Simulation summary

| Formula | Space group | Case | expt. | Theory | Remark | Result |
|---|---|---|---|---|---|---|
| LuScTa2O8 | No. 8 | uniaxial strain ∥ [100]: -3% | - | r²SCAN | - | first-shell Lu bond distance (max.) 2.438 Å; mean ε_trans 0.889 % |
| WHfSTe3 | No. 156 | - | - | r²SCAN | doubtful: it includes the strain energy of another functional's geometry | formation energy per atom -0.5 eV per atom |
| rocksalt yttrium monoantimonide | No. 225 | - | volume = 29.28 Å³/atom (diffraction) | MACE-MPA-0 (machine-learned potential) | - | volume per atom 30 Å³ per atom |
| ScLaCrGa6 | F-43m | on the lattice of SmLaCrGa6 | - | PBE | - | density of states within about 0.2 eV of the Fermi energy 0.476 states/eV per atom; spin polarization ratio near the Fermi energy 26.03 %; largest on-site spin moment 2.314 μB |